ordered GaP0.5Sb0.5 (P3m1, no. 156), -0.5% strain applied along the [1-100] axis / r2SCAN meta-GGA / lattice constant a 4.068 Å / lattice constant c 6.766 Å / density 4.987 g/cm³ / mean distance to the nearest neighbour 2.440 Å / shortest distance from P to its first shell of neighbours 2.369 Å / longest distance from P to its first shell of neighbours 2.462 Å
Mg6GeO8 (Fm-3m, no. 225) / r2SCAN meta-GGA / lattice constant a 8.386 Å / density 3.901 g/cm³ / mean distance to the nearest neighbour 2.008 Å
Ga2Ir (P-62m, no. 189) / DFT (PBEsol) / lattice constant a 7.090 Å / lattice constant c 3.036 Å / density 12.50 g/cm³ / mean distance to the nearest neighbour 2.579 Å
AlCd2AgTe4 (I-42m, no. 121), at 1.5 GPa / r2SCAN meta-GGA / lattice constant a 6.401 Å / lattice constant c 12.46 Å / density 5.660 g/cm³ / mean distance to the nearest neighbour 2.681 Å / shortest distance from Te to its first shell of neighbours 2.612 Å / longest distance from Te to its first shell of neighbours 2.803 Å
BiPtTe (Pmn21, no. 31), +2.4% strain applied along the [001] axis / r2SCAN meta-GGA / lattice constant a 4.235 Å / lattice constant b 5.495 Å / lattice constant c 6.865 Å / density 11.05 g/cm³ / mean distance to the nearest neighbour 2.768 Å / shortest distance from Pt to its first shell of neighbours 2.758 Å; vs experiment: unstrained BiPtTe (maslovite, Pa-3): density 11.81 g/cm³ (calculated from X-ray cell)
Pt2Ta (Cmcm, no. 63), +0.75% strain applied along the [100] axis / DFT (PBEsol) / lattice constant a 8.453 Å / lattice constant b 4.787 Å / lattice constant c 4.715 Å / density 19.88 g/cm³ / mean distance to the nearest neighbour 2.706 Å / shortest distance from Pt to its first shell of neighbours 2.706 Å; vs experiment: Pt2Ta (Cmcm): a = 8.403, b = 4.785, c = 4.744 Å (diffraction, on the paper's own axes)
CuAg2Pt3 (P-3m1, no. 164), -2% strain applied along the [11-20] axis / r2SCAN meta-GGA / lattice constant a 2.771 Å / lattice constant c 13.82 Å / density 15.85 g/cm³ / mean distance to the nearest neighbour 2.669 Å / shortest distance from Pt to its first shell of neighbours 2.625 Å / longest distance from Pt to its first shell of neighbours 2.893 Å
wurtzite CdTe (P63mc) / r2SCAN meta-GGA / lattice constant a 4.632 Å / lattice constant c 7.596 Å / density 5.649 g/cm³ / mean distance to the nearest neighbour 2.839 Å / mean distance from Cd to its 4 nearest neighbours 2.840 Å; vs experiment: a = 4.6, c = 7.5 Å (wurtzite), density 5.9 g/cm³ (wurtzite, 300 K)
ordered InP0.25As0.25Sb0.5 (R3m, no. 160), at 1.5 GPa / r2SCAN meta-GGA / lattice constant a 4.401 Å / lattice constant c 43.24 Å / density 5.554 g/cm³ / mean distance to the nearest neighbour 2.654 Å / shortest distance from In to its first shell of neighbours 2.551 Å / longest distance from In to its first shell of neighbours 2.810 Å
AlLaGe (I41md, no. 109) / r2SCAN meta-GGA / lattice constant a 4.378 Å / lattice constant c 14.76 Å / density 5.602 g/cm³ / mean distance to the nearest neighbour 2.738 Å / mean distance from Al to its 3 nearest neighbours 2.494 Å; vs experiment: a = 4.339, c = 14.821 Å (tetragonal, ordered alpha-ThSi2 derivative, single crystal, 300 K, powder XRD)
ZrCaN2 (R-3m, no. 166), (0001) plane strained biaxially by -0.5% / r2SCAN meta-GGA / lattice constant a 3.297 Å / lattice constant c 16.86 Å / density 5.001 g/cm³ / mean distance to the nearest neighbour 2.312 Å / shortest distance from Ca to its first shell of neighbours 2.489 Å / longest distance from Ca to its first shell of neighbours 2.489 Å